Calculated properties

FePO4 in C2221
functional: DFT (r2SCAN)
B_0: 9 GPa
experiment: FePO4 (P3121): bulk modulus = 24.2 GPa (high-pressure neutron powder diffraction)

ClF5 in I4
functional: DFT (r2SCAN)
B_0: 6 GPa

rhombohedral Ru2Ba3O9 in R-3c
functional: DFT (r2SCAN)
B_0: 79 GPa

orthorhombic Cr6Se2S7 in Pca21
functional: r2SCAN+rVV10
B_0: 106 GPa